Simulation summary

compound	space group	system	theory	remark	result	expt.
HSiTh	Cmcm	-	r2SCAN+rVV10	-	formation energy per atom -0.71 eV per atom	-
thallium(III) arsenate	I-4	-	r2SCAN	-	cell volume per atom 17.3 A^3/atom	-
Cl4MgZn	I-4	-	the Bethe-Salpeter equation (on r2SCAN's bands)	-	Eb^BSE (lowest singlet exciton) 1.124 eV; E(first bright exciton) − E(S1) 0.000 meV; offset above S1 of the lowest singlet exciton that is not optically dark 0.000 meV; total oscillator strength of the lowest bright exciton 2.85 per nm³; oscillator strength f of the lowest-energy bright exciton, maximized over light polarization 8.5 per nm³; energy of the lowest singlet exciton relative to the lowest triplet 381.3 meV	-
LuNaSSe	R3m	-	r2SCAN	-	magnetic moment per atom 0.00 μB/atom	-
Hg2Se4Tl2Zn	C2/c	-	r2SCAN+rVV10	-	frequency of the softest optical mode at the Brillouin-zone center 24 1/cm; frequency of the highest optical mode at the Γ point (LO–TO splitting included) 240 1/cm	-
CPbTi2 MAX phase	-	-	r2SCAN	-	formation energy per atom -0.68 eV per atom	-
PbSn3Te4	Pm-3m	-	HSE06 with spin-orbit coupling	-	HSE06+SOC band gap 0.00 eV; E_inv (HSE06, negative for inverted bands) -0.44 eV; HSE06 topological band gap 0.00 eV	-
O16P4Sr7Ti9	P4/mmm	wavelength: 555, thickness: 200	r2SCAN, from the optical spectrum	-	intraband plasma frequency 2.13 eV	-
HgMnO3	R-3c	-	r2SCAN+U	-	formation energy per atom -1.16 eV per atom	-
thorium dicarbide	C2	-	r2SCAN+rVV10	-	cell volume per atom 15.5 A^3/atom	ThC2 (C2/c): volume 14.69 Å³/atom (diffraction)
C4Hf3Ta	Pm-3m	-	phonons alone in PBEsol, at 300 K	-	electron mean free path at 300 K 11.0 nm	-
Al2Be2S5	P1	-	r2SCAN	-	formation energy per atom -1.21 eV per atom	-
rubidium dibromoiodide	R-3m	-	r2SCAN+rVV10	-	formation energy per atom -1.05 eV per atom	-
CIn2O5	Cm	-	HSE06	-	calculated E_gap 3.65 eV	-
Hg3Pb3Y2	Pmmm	-	r2SCAN	-	formation energy per atom -0.41 eV per atom	-
BaMnS3	P63/mmc	-	r2SCAN	-	cell volume per atom 22.3 A^3/atom	-
CZGSe	I-4	-	r2SCAN+rVV10	-	cell volume per atom 21.5 A^3/atom	Cu2ZnGeSe4 (I-42m): volume 21.73 Å³/atom (diffraction)
La2O2Rh	I4/mmm	-	r2SCAN	the magnetic order is undecided	maximum atomic magnetic moment μ_max 0.18 μ_B; spontaneous magnetization 0.01 T; abs((N_↑ − N_↓)/(N_↑ + N_↓)) at EF 12 %; min(E_non-FM) − EFM 0.7 meV per magnetic atom	-
AsOsSb	Pmn21	-	r2SCAN	-	magnetic moment per atom 0.00 μB/atom	-
zinc aluminum selenide	I-4	-	HSE06	-	formation energy per atom -0.99 eV per atom	-
TiNF	I41md	-	HSE06	-	calculated direct band gap 3.32 eV	-
Ga2Pd	Fm-3m	-	r2SCAN, from the optical spectrum	-	intraband plasma frequency 8.66 eV	-
Al2InRbTe4	I422	-	r2SCAN+rVV10	-	magnetic moment per atom 0.00 μB/atom	-
CsZn2Cl5	P31m	-	r2SCAN+rVV10	-	frequency of the softest optical mode at the Brillouin-zone center 46 1/cm; frequency of the highest optical mode at the Γ point (LO–TO splitting included) 369 1/cm	-